r2SCAN+D3(BJ) predicts that C<sub>4</sub>H<sub>5</sub>BrN<sub>2</sub>O (P-1, no. 2) has a volume of 10.9 Å³ per atom. As measured, it has a volume of 11.53 Å³/atom (293 K, diffraction).
r²SCAN gives ZrPt<sub>5</sub>Co<sub>2</sub> (I4/mmm, no. 139) (FM) a density of states within about 0.4 eV of the Fermi level of 0.698 states/eV per atom, a spin polarisation near the Fermi level of -40.32 % and a largest spin moment on one atom of 2.219 μB.
PBEsol predicts that V<sub>5</sub>Ru<sub>2</sub>Fe (I4/mmm, no. 139) (ε_[001] = +1%, uniaxial) has a density of states within about 0.2 eV of the Fermi level of 0.857 states/eV per atom, an energy relative to the unstrained cell of 1.275 meV/atom and a uniaxial stress, positive in tension of 3.595 GPa.
rMS-RPBEl predicts that Ge<sub>3</sub>Si<sub>2</sub>C (P3m1, no. 156) (at p = 6 GPa) has a calculated band gap of 0.00 eV.
HSE06 gives LaGdNi<sub>4</sub>Ga<sub>2</sub> (P-6m2, no. 187) (at p = 8 GPa) a calculated band gap of 0.00 eV.
r2SCAN50 predicts that Ba<sub>4</sub>Zn<sub>2</sub>PNAs<sub>2</sub> (Pm, no. 6) has a calculated smallest direct gap of 3.370 eV.
DD-PBE0 gives 4H-ZnS (P63mc) (+1% biaxial strain in the (11-20) plane, other dimensions held) an onset of strong absorption (10 per μm) of 4.506 eV, a reflectance at 589 nm of 16.63 %, a refractive index at 589 nm of 2.377, an extinction coefficient at 589 nm of 0.000, a refractive index at 193 nm of 3.035 and an extinction coefficient at 193 nm of 1.351. Experiment gives unstrained ZnS (F-43m) a refractive index of 2.3624 (polycrystal, at 600 nm, 295 K).
LDA gives Ce2GeCl2 (P-3m1) (at 8 GPa) a density of states within about 0.2 eV of the Fermi level of 3.709 states/eV per atom, a spin polarisation near the Fermi level of 82.34 % and a largest spin moment on one atom of 0.665 μB.